As measured, Au2O3 (Fdd2) has a = 10.52, b = 12.827, c = 3.838 Å (diffraction, on the paper's own axes) and a density of 10.61 g/cm³. Within PBE, Au2O3 in Fdd2 is found to have a lattice constant a of 10.59 Å, a lattice constant b of 12.97 Å, a lattice constant c of 4.047 Å, a density of 10.55 g/cm³, a mean distance to the nearest neighbour of 2.000 Å and a shortest distance between two atoms of 1.977 Å.
Within PBEsol, a (100) slab of monoclinic ordered W₀.₅Mo₀.₅InAs in C2/m (9.3 Å slab) is found to have a surface energy of 0.53 J/m2.